nickel pyrovanadate (space group No. 12) was studied in B3LYP, where its theoretical widest band gap in the vicinity of the Fermi level equals 3.474 eV, its theoretical HOMO-LUMO energy gap ΔEHL equals 3.474 eV and its largest local magnetic moment (spin contribution) equals 1.733 μ_B.
Al3NP2 (space group No. 156) was studied in r2SCAN0, where its theoretical widest band gap in the vicinity of the Fermi level equals 1.930 eV and its theoretical HOMO-LUMO energy gap ΔEHL equals 1.930 eV.
Within HSE06 hybrid DFT, Ga2Al4P3Sb3 (space group No. 115) (remark: doubtful: differences from other cells or methods may come from unequal k-meshes, smearings or other settings) is found to have a theoretical widest band gap in the vicinity of the Fermi level of 1.136 eV and a theoretical HOMO-LUMO energy gap ΔEHL of 1.136 eV.
A neutral vacancy on the Se sublattice (V_Se) (3-fold site) in a sheet of Mg2Al2S2Se3 (36-atom cell) was studied in DFT-LDA, where its theoretical widest band gap in the vicinity of the Fermi level equals 0.435 eV and its theoretical HOMO-LUMO energy gap ΔEHL equals 0.435 eV.
Within HSE06 hybrid DFT, Fe incorporated on the Ta sublattice (Fe_Ta) in cubic double perovskite strontium aluminum tantalate (1 in 4) is found to have a theoretical widest band gap in the vicinity of the Fermi level of 2.190 eV, a theoretical HOMO-LUMO energy gap ΔEHL of 2.190 eV, a total spin moment per cell of 3 μ_B and a largest local magnetic moment (spin contribution) of 2.772 μ_B.
When undoped HgTe (F-43m) is measured, the band gap is 0 eV (a semimetal, at an unstated temperature). Within CAM-B3LYP, Mo incorporated on the Hg sublattice (Mo_Hg) in cinnabar mercury telluride (1 in 12) is found to have a theoretical widest band gap in the vicinity of the Fermi level of 1.141 eV, a theoretical HOMO-LUMO energy gap ΔEHL of 0.000 eV and a largest local magnetic moment (spin contribution) of 2.232 μ_B.
Neutral antisite Sr on the Li sublattice (Sr_Li) in Li2BaSrSb2 (space group No. 164) (24-atom cell) was studied in HSE06 hybrid DFT, where its theoretical widest band gap in the vicinity of the Fermi level equals 1.280 eV and its theoretical HOMO-LUMO energy gap ΔEHL equals 0.000 eV.
Experimentally, Cd3PCl3 (phase not stated) has an optical gap of 2.7 eV (UV-visible absorption). Within HSE06 hybrid DFT, Cd3PCl3 (space group No. 6) is found to have a theoretical widest band gap in the vicinity of the Fermi level of 2.152 eV and a theoretical HOMO-LUMO energy gap ΔEHL of 2.152 eV.
Ga5AlAs3Sb3 (space group No. 6) was studied in r2SCAN0 (remark: doubtful), where its theoretical widest band gap in the vicinity of the Fermi level equals 1.060 eV and its theoretical HOMO-LUMO energy gap ΔEHL equals 1.060 eV.
Experimentally, undoped Ca2SnO4 (Pbam) has a band gap of 5.05 eV. Within HSE06 hybrid DFT, Bi incorporated on the Ca sublattice (Bi_Ca) in calcium orthostannate (space group No. 55) (1 in 8) is found to have a theoretical widest band gap in the vicinity of the Fermi level of 3.467 eV and a theoretical HOMO-LUMO energy gap ΔEHL of 0.000 eV.
Within MS2, a two-dimensional structure of Sn2GeS2Se4 is found to have a theoretical widest band gap in the vicinity of the Fermi level of 0.778 eV and a theoretical HOMO-LUMO energy gap ΔEHL of 0.778 eV.
Pb substituting for In in InGa2AlP4 (space group P3m1) (1 in 4) was studied in HSE06 hybrid DFT, where its theoretical widest band gap in the vicinity of the Fermi level equals 0.817 eV and its theoretical HOMO-LUMO energy gap ΔEHL equals 0.000 eV.
MgVO3 (space group No. 63) was studied in DFT-LDA (remark: doubtful), where its theoretical widest band gap in the vicinity of the Fermi level equals 2.437 eV.
Within HSEsol, Se incorporated on the S sublattice (Se_S) (site 2 of 10) in AgZn3InS5 (space group No. 1) (1 in 20) is found to have a theoretical widest band gap in the vicinity of the Fermi level of 2.241 eV and a theoretical HOMO-LUMO energy gap ΔEHL of 2.241 eV.
Within HSE06 hybrid DFT, Cu2InGaS4 (space group No. 121) is found to have a theoretical widest band gap in the vicinity of the Fermi level of 1.492 eV and a theoretical HOMO-LUMO energy gap ΔEHL of 1.492 eV.
Within HSE06 hybrid DFT, Lu2TiSiO7 (space group No. 8) is found to have a theoretical widest band gap in the vicinity of the Fermi level of 6.109 eV and a theoretical HOMO-LUMO energy gap ΔEHL of 6.109 eV.
Within PBE0-1/3, P incorporated on the Te sublattice (P_Te) in CsAlTe2 (space group No. 15) (1 in 24) (remark: doubtful) is found to have a theoretical widest band gap in the vicinity of the Fermi level of 2.542 eV.
Within HSE06+D3(BJ), SrBi2O4 (space group No. 12) is found to have a theoretical widest band gap in the vicinity of the Fermi level of 3.977 eV and a theoretical HOMO-LUMO energy gap ΔEHL of 3.977 eV.
Within HSE06+D3(BJ), a neutral W vacancy in NbW2ReSe8 (space group Imm2) (24-atom cell) is found to have a theoretical widest band gap in the vicinity of the Fermi level of 0.237 eV and a theoretical HOMO-LUMO energy gap ΔEHL of 0.237 eV.
When undoped Cu2CdSiS4 (orthorhombic, Pmn21) is measured, the band gap is 2.45 eV. I incorporated on the S sublattice (I_S) (site 1 of 3) in wurtzite-stannite Cu2CdSiS4 (1 in 16) was studied in TASK, where its theoretical widest band gap in the vicinity of the Fermi level equals 1.698 eV and its theoretical HOMO-LUMO energy gap ΔEHL equals 0.000 eV.
Ge incorporated on the P sublattice (Ge_P) (next to 3 Al and 1 Ga) in GaAl2PSb2 (space group No. 156) (1 in 6) was studied in HSE06 hybrid DFT, where its theoretical widest band gap in the vicinity of the Fermi level equals 0.853 eV and its theoretical HOMO-LUMO energy gap ΔEHL equals 0.000 eV.
Within r2SCAN meta-GGA, Ag incorporated on the Zn sublattice (Ag_Zn) (next to 4 S) in Zn6S5Se (space group No. 21) (1 in 12) is found to have a theoretical widest band gap in the vicinity of the Fermi level of 2.129 eV and a theoretical HOMO-LUMO energy gap ΔEHL of 0.000 eV.
Mg5Zn3O8 (space group R-3m) was studied in Hartree-Fock, where its theoretical widest band gap in the vicinity of the Fermi level equals 13.16 eV and its theoretical HOMO-LUMO energy gap ΔEHL equals 13.16 eV.
Experiment gives BaZrO3 (Pm-3m) a band gap of 4.97 eV (powder, 295 K, diffuse reflectance). cubic perovskite barium zirconate was studied in B1WC, where its theoretical widest band gap in the vicinity of the Fermi level equals 4.547 eV and its theoretical HOMO-LUMO energy gap ΔEHL equals 4.547 eV.